When Sn3N4 (Fd-3m) is measured, the band gap is 1.6 eV (powder, soft X-ray absorption and emission spectroscopy). spinel Sn3N4 (Fd-3m) (on the r2SCAN structure) was studied in hybrid DFT (HSE06), where its calculated band-gap energy equals 1.63 eV. BiTeI (P3m1) was studied in r2SCAN+D4, where its V/N equals 39.0 Å^3/atom. In the lab, NbIr (P4/mmm) shows a = 2.85, c = 3.861 Å (diffraction). CuAu-type NbIr was studied in hybrid DFT (HSE06), where its a equals 2.846 Å and its lattice constant c equals 3.859 Å. Within revPBE+D3, Hf3Si2 (P4/mbm) is found to have a formation energy from the elements of -0.92 eV/atom. Within hybrid DFT (HSE06), LiYF4 (I41/a) is found to have a formation energy from the elements of -3.94 eV/atom. Measurements on Co2Si (Pnma) find a formation enthalpy of -27.6 kcal/mol (Co2Si type, orthorhombic). Co2Si (Pnma) was studied in revPBE+D3, where its formation energy from the elements equals -0.60 eV/atom. As measured, Cu2MgSiS4 (Pmn21) has a = 7.563, b = 6.448, c = 6.179 Å (293 K, diffraction, on the paper's own axes). wurtzite-stannite Cu2MgSiS4 was studied in optB88-vdW, where its a equals 7.587 Å, its unit-cell parameter b equals 6.455 Å and its lattice constant c equals 6.219 Å. In experiments on CoP (Pnma), a = 5.6 Å (oP8, on the paper's own axes). Within vdW-DF-cx, MnP-type CoP is found to have an a of 5.030 Å, a unit-cell parameter b of 3.245 Å and a lattice constant c of 5.491 Å. As measured, Cs2MgGe3Se8 (P212121) has a band gap of 2.04 eV (orthorhombic). Within B3LYP, Cs2MgGe3Se8 (P2_12_12_1) (remark: it relaxed far from the starting structure) is found to have a calculated band-gap energy of 2.89 eV. As measured, CaO (Fm-3m) has a refractive index of 1.837 (single crystal, at 589 nm, 298 K). rock-salt CaO (using the r²SCAN-relaxed structure) was studied in hybrid DFT (HSE06) (remark: on the structure from r²SCAN, of the electrons alone, at long wavelengths), where its refr. index equals 1.83 and its n_max − n_min equals 0.000. When TaPd3 (I4/mmm) is measured, the formation enthalpy is -144.4 kJ/mol (direct synthesis calorimetry at 1473 K). D022 TaPd3 (I4/mmm) was studied in r2SCAN+D3, where its formation energy from the elements equals -0.49 eV/atom. When Sc5Ge3 (P63/mcm) is measured, a = 7.939, c = 5.883 Å (Mn5Si3 type, x-ray diffraction). Sc5Ge3 (P6_3/mcm) was studied in BLYP, where its a equals 8.029 Å and its lattice constant c equals 6.016 Å. As measured, CdSnAs2 (I-42d) has a transverse speed of sound of 2.06 km/s and a Debye temperature of 234.4 K (T to 0 K). Within revPBE+D3, chalcopyrite CdSnAs2 is found to have a longitudinal sound velocity of 3.85 km s⁻¹, a S-wave velocity V_S of 1.97 km s⁻¹ and a T_Debye of 214 K. Within vdW-DF3-opt2, ZnSc2S4 thiospinel is found to have a formation energy from the elements of -1.70 eV/atom. RbCoF3 (Pm-3m) was studied in r2SCANh, where its calculated band-gap energy equals 3.83 eV. When MnAs (Pnma) is measured, the volume is 16.73 Å³/atom (diffraction). α-MnAs (P63/mmc) was studied in RPBE, where its V/N equals 17.0 Å^3/atom. Experimentally, B2S3 (P21/c) has a formation enthalpy of -60.3 kcal/mol, or -0.523 eV/atom (298.15 K, crystalline). B2S3-I was studied in rev-vdW-DF2, where its formation energy from the elements equals -0.43 eV/atom. As measured, TiC (Fm-3m) has a volume of 10.13 Å³/atom (diffraction). rock-salt TiC (Fm-3m) was studied in OFR2, where its V/N equals 10.1 Å^3/atom. Measurements on OsSe2 (Pa-3) find a volume of 17.52 Å³/atom (diffraction). OsSe2 (Pa-3) was studied in MS2, where its V/N equals 17.4 Å^3/atom. Within HSE06+D3, Pb4FeSb6S14 (P2_1/c) (remark: D3 may have made this false; near a switch in D3) is found to have a B_0 of 45 GPa. ZnSb2O6 (P42/mnm) was studied in r2SCAN+rVV10, where its E_coh equals 4.38 eV/atom. Within RPBE, kagome metal CsTi3Bi5 is found to have an a of 5.879 Å and a lattice constant c of 10.500 Å. BaSn2S5 (Pccn) was studied in PBE+D3, where its formation energy from the elements equals -0.93 eV/atom. As measured, BeO (P63mc) has a static permittivity of 6.7 (at 1 GHz). Within DFT (r2SCAN), wurtzite BeO is found to have a low-frequency dielectric constant of 7.0.